Calculated properties

At the GGA-PBEsol level, rhombohedral Si₃C (R3m) shows a V/N of 14.2 Å3/atom. At the GGA-PBE level, zinc-blende AlP (F-43m) shows a V/N of 21.1 Å3/atom. According to vdW-DF, monoclinic HfSn₂SiO₈ (C2) has a V/N of 19.6 Å3/atom. According to PET-MAD-S 1.6 (machine-learned potential), tetragonal ordered Cs₀.₅Rb₀.₅F (P4/mmm) has a V/N of 24.9 Å3/atom. According to rigid-ion Morse (force field), monoclinic MgSc₂GeO₆ (P2₁/c) has a V/N of 10.4 Å3/atom. According to PBEsol+D3(BJ)-ATM, cubic ordered InSb₀.₂₅P₀.₇₅ (P4̄3m) has a V/N of 26.8 Å3/atom. At the PBE+D3(BJ) level, rhombohedral CuHFCl (R3m) shows a V/N of 17.4 Å3/atom. In the lab, TaTe4 (P4cc) shows a volume of 28.89 Å³/atom (diffraction). According to PET-OMat-S (machine-learned potential), tetragonal TaTe₄ (tantalum tetratelluride) (P4/mcc) has a V/N of 30.0 Å3/atom.